First-principles data

Ni6InSb (I4/mmm) by r²SCAN → maximum on-site magnetic moment 0.41 μ_B, magnetic polarization J 0.11 T, abs(P(E<sub>F</sub>)) 48 %, ferromagnetic stabilization energy relative to the lowest competing magnetic order 11 meV per magnetic atom
ZnAuYb (Pnma, No. 62) by r²SCAN → magnetic moment per atom 0.00 μB per atom
ZrSi<sub>2</sub> (zirconium disilicide) (Cmcm, No. 63), (021)-oriented surface by r2SCAN+rVV10 → E<sub>vac</sub> − E<sub>F</sub> 4.87 eV [experiment: ZrSi2 (Cmcm): work function 3.8 eV (298 K)]
ZnKP (P2<sub>1</sub>3, No. 198) by r²SCAN → cell volume per atom 23.8 A^3/atom [experiment: ZnKP (P63/mmc): volume 24.48 Å³/atom (diffraction)]
Al Σ11(113) GB with P and Sc solutes by VASP (PBEsol) → grain-boundary energy γ<sub>GB</sub> -0.109 J m-2, interface separation work (W<sub>sep</sub>) 1.74 J m-2, grain boundary expansion 1.15 Å
PbOF (C2/c, No. 15), (100)-oriented surface by optB86b-vdW → E<sub>vac</sub> − E<sub>VBM</sub> 5.75 eV
Sc<sub>4</sub>O<sub>4</sub>SeS (P-6m2, No. 187) by HSE → theoretical lowest direct bandgap 2.79 eV
V<sub>2</sub>HfScSi<sub>2</sub> (I4mm, No. 107), (001)-oriented surface by r²SCAN → surface energy σ 1.49 J m-2
In<sub>2</sub>Ru (Fm-3m, No. 225) by GGA-PBE → E<sub>form</sub> 0.13 eV atom⁻¹
Ni<sub>2</sub>ScEr<sub>2</sub> (R-3, No. 148) by r²SCAN → density 8.18 g cm⁻³, formation energy ΔE<sub>cp</sub> relative to the most competing phases 13 meV per atom, D(E<sub>F</sub>) 0.92 per eV per atom
threefold vacancy in HfO2, 5 nm on 3.34 nm of SiO2 by HSE06 defect levels and relaxation energies in a Poisson and trap-rate device model → memory window width 4.73 V, log₁₀(retention time/s) 7.67, log10 of the erase time in seconds 0.0666
InNi<sub>6</sub>Ca<sub>2</sub> (I4<sub>1</sub>/amd, No. 141) by r²SCAN → maximum on-site magnetic moment 0.22 μ_B, magnetic polarization J 0.09 T, abs(P(E<sub>F</sub>)) 31 %, ferromagnetic stabilization energy relative to the lowest competing magnetic order 2 meV per magnetic atom